DFT results

DFT (PBEsol) predicts that hexagonal niobium diboride has a DOS within ~0.2 eV of EF of 0.339 states/eV per atom, a ⟨vF⟩ of 8.239 10⁵ m/s, an intraband plasma frequency ωp (isotropic average) of 8.503 eV, an in-plane Drude plasma frequency of 8.349 eV, a c-axis Drude plasma frequency of 8.801 eV and a ⟨ρλ⟩ (orientational average) of 6.062 10⁻¹⁶ Ω m².

WC gives zinc-blende GaP in F-43m a reciprocal of the direction-averaged inverse hole effective mass of 0.208 m0. In the lab, it shows a hole mass of 0.67 m_e (300 K).

DFT-LDA gives WNbSi₄ in P4/mmm a DOS within ~0.2 eV of EF of 0.235 states/eV per atom.

PET-OMat-S (machine-learned potential) predicts that ε-titanium hydride has an average volume per atom of 7.2 Å3/atom. In experiments on it, the volume is 7.25 Å³/atom (diffraction).

DFT (PBEsol) gives ruthenium aluminide in P6₃/mmc (in the AgAl lattice) a mean nearest-neighbor separation of 2.772 angstrom and an average of the 12 shortest interatomic distances from the Ru site of 2.844 angstrom.

DFT (PBEsol) predicts that zinc-blende indium phosphide in F-43m (under biaxial strain of -1.5% in the (001) plane) has a theoretical lowest direct bandgap of 0.583 eV. Measurements on unstrained InP (cubic, F-43m) find a band gap of 1.34 eV (293 K).

DFT (PBEsol) predicts that hcp cadmium (uniaxial strain ∥ [0001]: +1.6%, transverse dimensions constant) (remark: doubtful; without LO-TO splitting) has a highest phonon wavenumber at q = 0 (without LO–TO splitting) of 87 cm-1.

DFT-LDA gives rock-salt zirconium carbide (at p = 6 GPa) a DOS within ~0.2 eV of EF of 0.149 states/eV per atom.

DFT (PBE) predicts that FeSi-type osmium monosilicide in P2₁3 has a theoretical lowest direct bandgap of 0.560 eV. Experimentally, it has a band gap of 0.34 eV (cubic FeSi type, 300 K).

PET-MAD-S 1.6 (machine-learned potential) gives WTa₂CN₂ in P-6m2 a GH of 182.0 GPa, a Young's modulus (Voigt–Reuss–Hill average) of 448.0 GPa, a single-crystal elastic constant C11 of 513.6 GPa, a single-crystal elastic constant C12 of 169.7 GPa, a single-crystal elastic constant C13 of 122.0 GPa and a single-crystal elastic constant C33 of 647.0 GPa.

PET-OMAD-S (machine-learned potential) predicts that LiPt5 in P6/mmm (remark: without LO-TO splitting) has a highest phonon wavenumber at q = 0 (without LO–TO splitting) of 262 cm-1.

r2SCAN meta-GGA predicts that WIn₃ in Fm-3m (remark: doubtful: the cell and its end members may not have kept one structure) has a ΔE_mix vs. Im-3m W and Im-3m In of 912.2 meV atom⁻¹.